Calculated properties

* rhombohedral IrMgAs2 [R3m], at a pressure of 4.5 GPa: DFT-PBE unit-cell edge length a 4.005 Å, c 19.57 Å, density 6.715 g/cm^3, nearest-neighbor distance averaged over all atoms 2.396 Å, shortest center-to-vertex distance in the Ir coordination polyhedron 2.340 Å, longest center-to-vertex distance in the Ir coordination polyhedron 2.368 Å
* orthorhombic Ti2CO6 [C222]: DFT-PBE softest optical mode frequency at q = 0 (negative if unstable) -64.02 1/cm, ε∞ (isotropic average) 3.763
* Al2O3 [P3121]: HSE06@PBE calculated bandgap 5.4 eV [experiment: Al2O3 (α, R-3c): band gap = 8.8 eV (300 K)]
* orthorhombic TiCsOSe [Pmm2]: DFT (LDA) magnetization M 0.2 Bohr magnetons per atom
* ZB GaAs, (110)-plane biaxial strain: +2%: GFN1-xTB (tight binding) (remark: without LO-TO splitting) highest-frequency Γ mode without LO–TO splitting 209 1/cm [experiment: unstrained GaAs (F-43m): highest zone-centre phonon = 269 cm⁻¹ (far-infrared ellipsometry)]
* monoclinic PtSnS2Se2 [Pm], (001)-plane biaxial strain: +3%: DFT-PBEsol calculated bandgap 0.0 eV
* cubic GeSe, at a pressure of 2 GPa: DFT-PBE V/N 22 Å³/atom [experiment: GeSe (Pnma) at ambient pressure: volume = 22.57 Å³/atom (diffraction)]
* Bi4SeTe5, two-dimensional crystal, uniaxial ΔL/L0 = +1.2% along the in-plane direction orthogonal to a shortest lattice vector: DFT-PBE ionization potential (IP) 5.4 eV